Calculated properties

formula; space group; case; theory; remark; result; lab value
In₂BPAs₂; I4̄m2, No. 119; -; PBE; doubtful; "single-crystal elastic constant C44 42.75 GPa; polycrystalline Poisson's ratio ν (Hill average) 0.290; theoretical Vickers hardness (Hv, empirical model) 4.959 GPa; polycrystalline longitudinal sound velocity 4.656 km s⁻¹; speed of sound (shear waves, polycrystal) 2.532 km s⁻¹; θD from elastic constants 296.7 K"; -
C15 NbCr₂; -; -1% biaxial strain in the (111) plane; PBEsol; -; atomic volume 13 Å³/atom; unstrained NbCr2 (Fd-3m): volume = 14.13 Å³/atom (diffraction)
MgZnHfSe₄; C2/m, No. 12; -; SevenNet-0 (machine-learned potential); -; lowest q = 0 optical phonon frequency ν_opt (minus sign if imaginary) -84.45 cm⁻¹; -
4H-SiC; P63mc; started as P63mc; PBE; -; calculated band-gap energy 2.2 eV; band gap = 3.28 eV (4H, 300 K)
TiVMn₂B₂; Fmm2, No. 42; +3% shear strain between [010] and [100]; PBEsol; -; net magnetic moment μ 0.1 μB/atom; -
Fe₄Co₃Ni; P4/mmm, No. 123; -; PBE; -; E_form 0.0 eV atom⁻¹; -
Mn3Zn2Tl; P4/mmm; -; revPBE; -; net magnetic moment μ 1.7 μB/atom; -
Hf4CN3; Cmmm; +3% biaxial strain in the (100) plane; r²SCAN; -; "first-shell Hf bond distance (max.) 2.383 Å; strain perpendicular to the (100) plane -1.704 %"; -
ZrSi; P63/mmc; -1.6% biaxial strain in the (0001) plane; PBEsol; -; "energy difference ΔE with respect to the unstrained lattice 4.426 meV atom⁻¹; mean in-plane stress σ∥ (positive = tensile) -2.083 GPa"; -
ordered Cd₀.₅Zn₀.₅Ga₂O₄; F4̄3m, No. 216; at 10 GPa; HSE06@PBE; -; calculated band-gap energy 3.9 eV; -
Ca₂Bi₂Te₅; P3̄m1, No. 164; -; rVV10; -; average DOS within approximately ±0.2 eV of the Fermi level 0.721 states/eV per atom; -
PtCu₃Al₆; Pm, No. 6; -; LDA; doubtful: it includes the strain energy of another functional's geometry; E_form -0.4 eV atom⁻¹; -
HfVSe4; -; sheet; LDA; -; "average DOS within approximately ±0.2 eV of the Fermi level 0.504 states/eV per atom; spin polarization near EF 74.72 %; maximum spin magnetic moment on a single atom 1.206 μ_B"; -
W₆MoN₇; P6̄m2, No. 187; -; optB86b-vdW; -; calculated band-gap energy 0.0 eV; -
BAlN₂; P3m1, No. 156; -; PBEsol; -; calculated band-gap energy 4.0 eV; -
Mn₃Co₃Pt₂; P4mm, No. 99; +1.2% uniaxial strain along [110]; PBE; not the ground state; "unit-cell parameter a 3.818 Å; c 7.368 Å; volumetric mass density 11.31 g cm⁻³; average nearest-neighbor distance 2.575 Å; smallest first-neighbour distance of manganese 2.584 Å; first-shell Mn bond distance (max.) 2.819 Å"; -
TaWMo₂; P2/m, No. 10; +2% biaxial strain in the (001) plane, other dimensions held; revPBE; -; "average DOS within approximately ±0.2 eV of the Fermi level 0.435 states/eV per atom; mean carrier speed at the Fermi energy 6.842 10⁵ m/s; energy difference ΔE with respect to the unstrained lattice 23.20 meV atom⁻¹; mean in-plane stress σ∥ (positive = tensile) 10.49 GPa"; -
ordered Sc₀.₅In₀.₅N; R3̄m, No. 166; -; PBE; -; atomic volume 12 Å³/atom; -
Sr₂ZrVO₆; P4/mmm, No. 123; +4.5% biaxial strain in the (001) plane, other dimensions held; PBEsol; -; "electronic density of states at the Fermi level N(EF) 0.296 states/eV per atom; spin polarization near EF 100 %; maximum spin magnetic moment on a single atom 0.964 μ_B"; -
ordered In₀.₅Al₀.₅P₀.₅Sb₀.₅; Pmm2, No. 25; -1.2% uniaxial strain along [001]; PBEsol; -; "energy difference ΔE with respect to the unstrained lattice 0.648 meV atom⁻¹; axial stress under uniaxial loading (tensile positive) -0.623 GPa"; -
Tl-2201 (Tl-2201); I4/mmm, No. 139; +1.5% uniaxial strain along [110]; PBE; -; "average DOS within approximately ±0.4 eV of the Fermi level 0.122 states/eV per atom; energy difference ΔE with respect to the unstrained lattice 1.021 meV atom⁻¹; axial stress under uniaxial loading (tensile positive) 1.356 GPa"; -
Ga2NCl; P-6m2; -; rev-vdW-DF2; -; atomic volume 20 Å³/atom; -
Ge₂CO₆; C2, No. 5; -0.8% biaxial strain in the (001) plane; PBEsol; -; atomic volume 11 Å³/atom; -
LaYGa2O6; P4/mmm; -; PET-OMat-S (machine-learned potential); -; lowest q = 0 optical phonon frequency ν_opt (minus sign if imaginary) -234.6 cm⁻¹; -
NaAg₂; Fd3̄m, No. 227; -; SevenNet-l3i5 (machine-learned potential); -; atomic volume 22 Å³/atom; volume = 20.72 Å³/atom (diffraction)
tetragonal K2SnCl6; P4/mnc; -3% uniaxial strain along [001]; PBE; -; electron band mass 0.66 m_e; -
monoclinic CoGe; C2/m; -; PBE; -; "smallest first-neighbour distance of cobalt 2.375 Å; first-shell Co bond distance (max.) 2.713 Å"; -
ZnInAlO₄; Imma, No. 74; -1.5% uniaxial strain along [010]; PBEsol; -; electron band mass 0.25 m_e; -
TaNb2N3; P-3m1; -; MACE-MPA-0 (machine-learned potential); -; atomic volume 11 Å³/atom; -
TlPbCl₂Br; Pmma, No. 51; -; LDA; -; calculated direct band gap 1.689 eV; -
Zr₂CP; P4/mmm, No. 123; -; r²SCAN; -; "single-crystal elastic constant C13 64.20 GPa; single-crystal elastic constant C33 398.6 GPa; single-crystal elastic constant C44 93.22 GPa; polycrystalline Poisson's ratio ν (Hill average) 0.221; polycrystalline longitudinal sound velocity 7.514 km s⁻¹; speed of sound (shear waves, polycrystal) 4.495 km s⁻¹"; -
Ti2PtZn; P4/mmm; -; MACE-MPA-0 (machine-learned potential); without LO-TO splitting; highest-frequency Γ mode without LO–TO splitting 223 cm⁻¹; -